First-principles data

AlSb (F-43m), (110) surface by r²SCAN+rVV10 → E$_{vac}$ − E$_{VBM}$ (slab's XC functional) 5.06 eV, χ (same functional as the slab calculation) 3.63 eV [lab value: ionisation energy 5.22 eV ((110) face), electron affinity 3.65 eV (single crystal, (110) face, photoelectric threshold minus gap)]
CaPd$_2$Sb (calcium palladium antimonide) (Fm$\bar{3}$m) by r²SCAN → ρ 8.13 g cm⁻³, energy of cohesion 3.93 eV per atom, electronic density of states at the Fermi level N(E$_F$) 0.44 per eV per atom
Ag$_3$Pd overlayer on Ag(111) (150 °C, 100 Pa) by RPBE → minimum exchange energy with the second layer -0.19 eV, activation barrier for the O + H reaction 0.69 eV
PbTi2SnO6 (R3) by r²SCAN+rVV10 → mean atomic volume 15.3 Å3/atom
LaPtP (lanthanum platinum phosphide) (P6$_3$/mmc), (10$\bar{1}$2) surface by r²SCAN+rVV10 → WF 3.60 eV
DyNiPt$_3$Al$_5$ intermetallic (P3m1) by r²SCAN → ρ 8.99 g cm⁻³, energy relative to competing phases 149 meV per atom, electronic density of states at the Fermi level N(E$_F$) 0.46 per eV per atom
Na$_2$PdAs$_2$ (sodium palladium arsenide) (Cmcm) by r²SCAN → ΔH$_f$ -0.53 eV per atom
Si_(1−x)Ge_x (x = 20%) doped with 10^19.15 cm⁻³ Ga and grown at 700 °C by HSE with exchange set by host (25% Si, 33% Ge) (remark: an upper limit) → log10 of the compensating charge concentration in cm⁻³ 12
tetragonal LaOCl (P4/nmm) by r²SCAN → self-trapped hole (STH) binding energy 0.51 eV, separation between the STH level and the top of the valence band 1.43 eV
TiN/HfO$_2$ (1.8 nm)/SiO$_2$ (0.7 nm) gate stack with 1 Al and 2 Zr in the cap plane, 3 vacancies in the oxygen plane and 4 vacancies in the contact plane by Tsu-Esaki tunnelling with the PBEsol/HSE06 barrier and PBEsol band mass → log10 of the gate leakage J$_{leak}$ -3.94 A/cm²
TiTaWB6 (R3m) by r²SCAN → ΔH$_f$ -0.66 eV per atom
PbZrSi$_2$O$_8$ (C2/m) by HSE06 → calculated minimum direct energy gap 3.05 eV
Lu$_3$SbSe$_6$(100) (Fdd2) by r²SCAN+rVV10 → surface formation energy 0.52 J/m^2
Ba2CaLaSi2 (P-4m2) by PBE → ρ 4.07 g cm⁻³, energy relative to competing phases 76 meV per atom, energy of cohesion 3.57 eV per atom, electronic density of states at the Fermi level N(E$_F$) 0.91 per eV per atom
InGaS$_3$ (indium gallium sulfide) (Cmc2$_1$), (100) surface by r²SCAN+rVV10 → depth of the valence band maximum below the vacuum level in semilocal DFT 6.65 eV, CBM depth below vacuum (semi-local functional) 4.39 eV
Pd2Pb2Ge (Cmc21) by r²SCAN → ρ 10.77 g cm⁻³, energy relative to competing phases 29 meV per atom, energy of cohesion 3.83 eV per atom, electronic density of states at the Fermi level N(E$_F$) 0.42 per eV per atom